| formula | space group | system | method | remark | top zone-centre optical mode [cm-1] | lab value |
|---|---|---|---|---|---|---|
| Mg5TiSn2 | C222 | on the lattice of Mg5TiAl2 | GGA-PBEsol | without LO-TO splitting | 300 | - |
| vanadium aluminum carbide MAX phase | P63/mmc | -1.5% biaxial strain in the (11-20) plane | r²SCAN | without LO-TO splitting | 726 | - |
| InGa6P7 | R3m | - | GGA-PBEsol | without LO-TO splitting | 385 | - |
| RbKCaSnO4 | P2/m | +3% biaxial strain in the (001) plane | GGA-PBEsol | without LO-TO splitting | 493 | - |
| TiSi2-type RuAl2 | - | -2% biaxial strain in the (001) plane | GGA-PBEsol | without LO-TO splitting | 478 | - |
| Mg3SnS4 | P4/mmm | +3.6% shear strain between [100] and [001] | CHGNet 0.3.0 (machine-learned potential) | without LO-TO splitting | 280 | - |
| K2Li2Cd2Se3S | C2 | - | PET-MAD-S 1.6 (machine-learned potential) | without LO-TO splitting | 348 | - |
| HgPb3S2Se2 | Pmm2 | - | GGA-PBEsol | without LO-TO splitting | 184 | - |
| magnesium metasilicate | R32 | - | PET-OMAD-S (machine-learned potential) | without LO-TO splitting | 815 | MgSiO3 (R-3): highest zone-centre phonon 802 cm⁻¹ (powder, 293 K, Raman spectroscopy) |
| In3GaAsSb3 | R3m | - | r²SCAN | without LO-TO splitting | 213 | - |
| Sc4SiSe3 | I4/mmm | +2% uniaxial strain along [100], other dimensions held | r²SCAN | without LO-TO splitting | 366 | - |
| Sr4N2Se | Cmcm | - | PET-OMat-S (machine-learned potential) | without LO-TO splitting | 439 | - |